Computed values

crystal  symmetry  system  method  remark  result  measured
LuTa2Ru3  P4/mmm  -  PET-OMAD-S (machine-learned potential)  -  V/N 16.4 A^3/atom  -
orthorhombic Hf$_2$AlSi$_2$  Immm, #71  under biaxial strain of +1.6% in the (010) plane, other dimensions fixed  DFT-LDA  -  N(E) within ~0.2 eV of E$_F$ 0.428 states/eV per atom  -
tetragonal Pb$_2$Fe$_2$OS$_2$F$_2$  I4/mmm, #139  under biaxial strain of -3% in the (001) plane, other dimensions fixed  GGA-PBEsol  without LO-TO splitting  highest-frequency Γ mode without LO–TO splitting 614 cm^-1  -
monoclinic NaAgNb$_6$O$_{16}$  C2, #5  -  MACE-MPA-0+D3(BJ) (machine-learned potential)  -  G$_H$ 49.38 GPa; Young's modulus E in the Hill approximation 128.1 GPa; maximum phonon frequency at Γ (simulation cell) 855.4 cm^-1; energy relative to the composition-weighted average of AgNb$_3$O$_8$ and NaNb$_3$O$_8$ in their C2/c forms 0.058 meV atom⁻¹; Hill-averaged Poisson ratio 0.297; longitudinal sound velocity v$_l$ (polycrystalline) 5.756 km s⁻¹  -
V5Si  R-3m  -  HISS  -  theoretical energy gap 0.00 eV  -
LaAuS2O  P21  -  GGA-PBEsol  -  elastic Debye temperature θ$_D$ 178.0 K  -
In4NAs3  P3m1  at 4.5 GPa  r2SCAN+SOC  -  V/N 23.5 A^3/atom  -
AgZn2AlTe4  I-42m  -  rev-vdW-DF2  doubtful: the pseudopotential, basis or grid may have caused an error  lowest ω$_{opt}$(Γ) (< 0 if imaginary) -83.08 cm^-1  -
orthorhombic LaTaN$_2$O  Pmc2$_1$, #26  -  GGA-PBEsol  without LO-TO splitting  highest-frequency Γ mode without LO–TO splitting 910 cm^-1  -
3R-AgInO$_2$  -  -1.2% uniaxial deformation along [1$\bar{1}$00]  HSEsol  -  theoretical minimum vertical band gap 2.595 eV; strain energy per atom 0.978 meV atom⁻¹; uniaxial stress σ (positive in tension) -1.819 GPa  unstrained AgInO2 (3-layer polytype, R-3m): smallest direct gap 3.0 eV (powder, diffuse reflectance)
rhombohedral In$_4$AlAs$_3$Sb$_2$  R3m, #160  +1.5% biaxial strain parallel to (0001)  AM05  -  N(E) within ~0.2 eV of E$_F$ 0.044 states/eV per atom  -
cubic SrLaZnIn  F$\bar{4}$3m, #216  -  GGA-PBEsol  -  N(E) within ~0.2 eV of E$_F$ 0.731 states/eV per atom; ⟨v$_F$⟩ 3.037 10⁵ m/s; G$_H$ 23.08 GPa; Young's modulus E in the Hill approximation 58.44 GPa; stiffness matrix element C11 62.37 GPa; stiffness matrix element C12 31.17 GPa  -